r2SCAN meta-GGA predicts that rhombohedral LaNiO3 has a cell volume per atom of 11.1 Å3/atom. As measured, LaNiO3 (R-3c) has a volume of 11.30 Å³/atom (diffraction). PW91 predicts that GeWO5 (I4mm) has a conduction-band effective mass of 1.22 mₑ. PET-OMat-S (machine-learned potential) predicts that Sn2PbSi5 (Pm) has a bulk elastic modulus of 57 GPa. HSE06@PBE predicts that SrZrO3 (strontium zirconium trioxide) (Imma) (sheared by +3.6% between the [010] and [001] axes) has a computed band gap of 5.50 eV. PET-MAD-S 1.6 (machine-learned potential) predicts that a sheet of Bi2S3 (bismuth sulphide) (uniaxial Δa/a0 = +6%, with a the shortest lattice vector) has a strain energy of 17.88 meV/atom and an in-plane uniaxial stress (+ tensile, − compressive) of 3.400 N/m. DFT (PBE) predicts that SiGe (Imm2) has a bulk elastic modulus of 75 GPa. BLYP predicts that LaScTa2O8 (Cm) (+2% uniaxial strain along [100]) (remark: doubtful) has a directionally averaged hole effective mass (harmonic mean) of 5.001 mₑ. DFT (PBEsol) gives ZnS (zinc monosulfide) (P6_3mc) a cell volume per atom of 19.2 Å3/atom. In experiments on ZnS (8-layer polytype, P63mc), the volume is 19.71 Å³/atom (diffraction).